Benchmark for huntite-type ErFe3(BO3)4 (R32)

Volume. Calculations give 10.17 Å³/atom with PBE, 10.18 Å³/atom with PBE+U and 9.91 Å³/atom with r²SCAN+U. Measurements give 10.03 Å³/atom (296 K, diffraction).

Lattice constant a. Calculations give 9.609 Å with PBE+U. Experiment gives 9.566 Å (296 K, diffraction).

Lattice constant c. Calculations give 7.64 Å with PBE+U. In the lab it is 7.591 Å (296 K, diffraction).